Computed values

At the DFT (r2SCAN) level, Ca$_{3}$MgTe$_{4}$ [Pm$\bar{3}$m] shows a theoretical energy gap of 0.84 eV.

According to hybrid DFT (HSE06), SrBaTi2N4 [P4mm] has a theoretical energy gap of 1.81 eV.

According to LDA (VWN), theta-Al$_{2}$Cu has a theoretical energy gap of 0.00 eV. In the lab, it shows a band gap of 0 eV (Al2Cu type, a metal, no gap).

According to hybrid DFT (HSE06), Na$_{6}$OTe$_{2}$ [P$\bar{3}$m1] has a theoretical energy gap of 2.25 eV.

At the HSE12s level, WAl [P$\bar{1}$] shows a theoretical energy gap of 0.00 eV.

According to r²SCAN+D3(BJ), ZrMoS$_{4}$ [Cm] has a theoretical energy gap of 0.00 eV.

According to vdW-DF3-opt2, Hf$_{3}$Te$_{2}$Se [R32] has a theoretical energy gap of 0.00 eV.

At the hybrid DFT (HSE06) level, Sc$_{4}$AsP$_{2}$Bi [P2/m] shows a theoretical energy gap of 0.00 eV.

According to hybrid DFT (HSE06), WTi$_{5}$C$_{6}$ [P$\bar{6}$m2] (using the WMo$_{5}$C$_{6}$ cell parameters) has a theoretical energy gap of 0.00 eV.

According to HSE12s, Hf2VAu [P4/mmm] has a theoretical energy gap of 0.00 eV.

At the hybrid DFT (HSE06) level, Si$_{4}$GeSn$_{3}$ [Pmm2] (pressure: 2 GPa) shows a theoretical energy gap of 0.38 eV.

At the mTASK level, 4H-silicon carbide (-1.5% (11$\bar{2}$0) biaxial strain) shows a theoretical energy gap of 2.91 eV. When unstrained SiC (4H, P63mc) is measured, the band gap is 3.26 eV (indirect).

At the r²SCANh level, GaAl2BN4 [I-42m] (-3% biaxial strain in the (001) plane) shows a theoretical energy gap of 4.58 eV.

According to HSE12s, V2W [C2/m] has a theoretical energy gap of 0.00 eV.

At the r²SCAN+D4 level, chalcopyrite LGSe shows a theoretical energy gap of 2.75 eV. Measurements on it find a band gap of 3.4 eV (powder, optical band gap).

At the hybrid DFT (HSE06) level, Ti$_{2}$AlN MAX phase shows a theoretical energy gap of 0.00 eV. In the lab, Ti2AlN (P63/mmc) shows a band gap of 0 eV (MAX phase, a metal, no gap).

According to SOGGA, SnGeSi [C2/m] has a theoretical energy gap of 0.00 eV.

At the DFT (LDA) level, NaLaSe2 [R-3m] shows a theoretical energy gap of 1.92 eV.

According to DFT-PBEsol, Mg$_{2}$Pd$_{3}$Sn [C2/m] has a theoretical energy gap of 0.00 eV.

According to SCAN+rVV10, indium aluminum bismuth antimonide (In4AlBi3Sb2) [C2] has a theoretical energy gap of 0.00 eV.

At the hybrid DFT (HSE06) level, strontium sulfide [P6$_{3}$/mmc] shows a theoretical energy gap of 3.74 eV. As measured, SrS (Fm-3m) has a band gap of 4.1 eV (298 K).

According to r²SCAN+D3(BJ), Sb$_{2}$S$_{2}$Te [R$\bar{3}$m] (-1.5% (0001) biaxial strain) has a theoretical energy gap of 1.01 eV.

According to hybrid DFT (HSE06), LaNi$_{4}$Zn [Cmmm] has a theoretical energy gap of 0.00 eV.

At the r²SCAN+D4 level, AuBiOTe [P4/nmm] (on the lattice of AgBiOTe) shows a theoretical energy gap of 0.16 eV.